DFT results

r2SCAN meta-GGA run on Bi3S4 in No. 166 finished: magnetic moment = 0.00 μB per atom
r2SCAN meta-GGA run on hexagonal C40 TiSi2, (21-30)-oriented surface finished: surface energy = 1.92 J/m²
a learned potential, quasi-harmonic to first order, on a structure that the potential relaxed and DFT didn't run on BN in No. 136 finished: mean linear thermal expansion at 300 K by a learned potential = -0.8 10⁻⁶/K, mean linear thermal expansion from 300 to 1000 K by a learned potential = 0.8 10⁻⁶/K, mean Grüneisen parameter at 300 K by a learned potential = -0.30, thermal pressure coefficient at 300 K by a learned potential = -0.43 MPa/K, thermal expansion along a at 300 K by a learned potential = -0.4 10⁻⁶/K, thermal expansion along b at 300 K by a learned potential = -0.4 10⁻⁶/K; vs lab value: BN (P63/mmc): linear thermal expansion coefficient -2.75 10⁻⁶/K (in the basal plane, 300 K, handbook value); BN (hexagonal, P63/mmc): linear thermal expansion coefficient 0.77 10⁻⁶/K (ceramic, 297 to 1253 K, hot-pressed, 97% BN, perpendicular to molding pressure)
r²SCAN+U run on Fe2MnO5 in No. 58 finished: density = 4.09 g/cm³, energy above competing phases = 101 meV/atom
HSE06 hybrid DFT run on AlSi4C4N in Pmc21 finished: least vertical distance from the electrons' band to the next, near its edge, in HSE06, up to 5 eV = 0.24 eV
DFT (PBEsol) run on PtLi2Si in No. 123 finished: magnetic moment = 0.00 μB per atom
r2SCAN meta-GGA run on Li2Ba4SrGa2P4H2S2 in P21/c finished: volume = 24.3 Å³ per atom
r2SCAN meta-GGA run on Ir3RhS6 in No. 2, temperature: 300 finished: lattice thermal conductivity along c at 300 K by the Boltzmann equation in r2SCAN = 23.19 W/(m K)
r2SCAN meta-GGA run on Al4HfC4 in No. 186 finished: formation energy = -0.40 eV per atom
r²SCAN+D4, with independent particles run on Ta2TiB3 in No. 63 finished: film's extinction coefficient k at 193 nm = 2.14, film's refractive index n at 193 nm = 2.05
HSE06 hybrid DFT run on rhombohedral TiBaO3 finished: theoretical least direct gap = 4.33 eV; vs lab value: TiBaO3 (P4mm): smallest direct gap 3.05 eV (298 K, optical absorption)
r²SCAN+U run on MnTi2GeO6 in R3 finished: bulk modulus = 111 GPa
r2SCAN meta-GGA run on Mo4RuAl6B4 in Immm, spin-orbit: if heavy finished: resistivity at 300 K of a square wire 8 nm wide in r2SCAN, with any correction for spin-orbit coupling = 30.3 μΩ cm
r2SCAN meta-GGA run on Ta2MgO4 in No. 58 finished: shear modulus = 131 GPa, Young's modulus = 320 GPa
r²SCAN+rVV10 run on Sn2ZrSe4 in No. 166 finished: bulk modulus = 25 GPa
r²SCAN+rVV10 run on Al11O15N in No. 1 finished: theoretical band gap = 5.04 eV